Computed values

rhombohedral ordered InP$_{0.75}$As$_{0.25}$ (R$\bar{3}$m, #166) was studied in GGA-PBEsol, where its density of states within about 0.4 eV of the Fermi energy equals 0.432 states/eV per atom.
Within GGA-PBEsol, the (010) surface of orthorhombic Mo$_5$Nb (Cmmm, #65) (6.7 Å thin film) is found to have an average nearest-neighbour interatomic distance of 2.670 Å, a film thickness (nucleus to nucleus) of 4.640 Å and a shortest interatomic distance of 2.632 Å.
Within GGA-PBE, a neutral phosphorus antisite on the arsenic site in orthorhombic Al$_2$Ga$_2$P$_3$As (Amm2, #38) (32-atom simulation cell, with respect to the elemental phases) (remark: doubtful: it includes the strain energy of another functional's geometry) is found to have a formation energy E$_f$ of -0.37 eV.
A neutral vacant selenium site (Va(Se)) in Hf₂SSeTe₂ (Cm) (36-atom host supercell) was studied in LDA, where its density of states within about 0.4 eV of the Fermi energy equals 0.275 states/eV per atom.
Within GGA-PBEsol, manganese substituting for titanium in ilmenite FeTiO$_3$ (R$\bar{3}$, #148) (x_Mn = 12.5%) is found to have a density of states within about 0.4 eV of the Fermi energy of 0.398 states/eV per atom, a near-E$_F$ spin polarization of -97.53 %, a net spin magnetic moment per cell of 35 μ_B and a maximum local spin moment of 3.593 μ_B.
B20 manganese silicide (P2$_1$3, #198) was studied in GGA-PBE, where its volume equals 11.5 Å3/atom. Measurements on MnSi (P213) find a volume of 11.84 Å³/atom (diffraction).
A 2D sheet of trigonal Sn$_3$ZrSe$_8$ (P$\bar{3}$m1, #164) (layer number N = 1) was studied in r2SCAN+D3(BJ), where its ionization potential equals 6.36 eV.
Palladium substituting for platinum in hexagonal Pt$_2$Si$_3$ (P6$_3$/mmc, #194) (1 of 12 replaced) was studied in GGA-PBE, where its substitution energy E$_{sub}$ equals 0.56 eV.
The (110) surface of orthorhombic VTiSi$_4$ (F222, #22) (8.1 Å thin film) was studied in GGA-PBE, where its density of states within about 0.2 eV of the Fermi energy equals 0.673 states/eV per atom.
MgZn3O4 (Amm2) was studied in HSE06@PBE, where its computed E$_{gap}$ equals 2.99 eV. In the lab, Mg0.25Zn0.75O (alloy, wurtzite, P63mc) shows a band gap of 3.8 eV (film, 300 K, optical absorption).
Within HSE, orthorhombic AlGaScN$_3$ (Imm2, #44) is found to have a computed largest gap near E$_F$ of 2.940 eV and a computed gap between the highest occupied and lowest unoccupied levels of 2.940 eV.
Within HSE06@PBE, phosphorus substituting for oxygen (site 3 of 3) in brownmillerite In$_2$Sr$_2$O$_5$ (Ima2, #46) (x_P = 5%) (remark: doubtful) is found to have a computed largest gap near E$_F$ of 1.260 eV.